DFT results

Q: What does GGA-PBEsol give for HfW (Fd-3m)?
A: The atomic volume is 17.7 Å³ per atom.

Task: estimate the EAM (force field) result for tetragonal Zr2AgAl2 (P4/mbm, #127) (remark: doubtful: it relaxed to a cell whose proportions differ from the given one's by over 8%).
Answer: atomic volume 19.9 Å³ per atom

Q: What does MACE-MPA-0+D3(BJ) (machine-learned potential) give for trigonal SrCa2Se3 (P-3m1, #164)?
A: The atomic volume is 27.0 Å³ per atom.

Q: What does HSE give for tetragonal AuAg2Zn (P4/mmm, #123)?
A: The atomic volume is 16.8 Å³ per atom.

Task: estimate the GGA-PBEsol result for orthorhombic VPd2Ag (Fmmm, #69).
Answer: atomic volume 14.6 Å³ per atom

Task: estimate the HSE06+D3(BJ) result for ZrSnS4 (P2/m).
Answer: atomic volume 21.7 Å³ per atom

Q: What does r²SCAN give for rhombohedral MnCo4Ga3 (R-3m, #166) ((0001) biaxial strain, ε = -2.4%)?
A: The atomic volume is 11.3 Å³ per atom.

In experiments on SbBr3 (P212121) at ambient pressure, the volume is 34.39 Å³/atom (diffraction).
Q: What does PBEsol+D3(BJ) give for SbBr3 (P-1) (at 4 GPa)?
A: The atomic volume is 26.5 Å³ per atom.

Q: What does r²SCAN+rVV10 give for NiCoS2 (P-4m2) (+0.5% uniaxial strain along [100])?
A: The atomic volume is 16.2 Å³ per atom.

Task: estimate the MACE-MPA-0 (machine-learned potential) result for monoclinic CdSnO3 (P21/m, #11).
Answer: atomic volume 15.6 Å³ per atom

Experiment gives HgO2 (Pbca) a volume of 14.62 Å³/atom (diffraction).
Task: estimate the BEEF-vdW result for HgO2 (Pa-3).
Answer: atomic volume 15.1 Å³ per atom

Task: estimate the PET-OMat-S+D3(BJ) (machine-learned potential) result for LiCuHfBr6 (R3).
Answer: atomic volume 26.2 Å³ per atom

Task: estimate the rev-vdW-DF2 result for hexagonal Mn2Ge (P63/mmc, #194) ((0001) biaxial strain, ε = +0.5%).
Answer: atomic volume 12.6 Å³ per atom

Q: What does HSE give for tetragonal Sr4CaO5 (I4/m, #87)?
A: The atomic volume is 16.5 Å³ per atom.

Q: What does r²SCAN+rVV10 give for Mg6In2C (P4/mmm)?
A: The atomic volume is 19.6 Å³ per atom.

Q: What does r²SCAN give for monoclinic La2GaGe3 (C2, #5)?
A: The atomic volume is 23.8 Å³ per atom.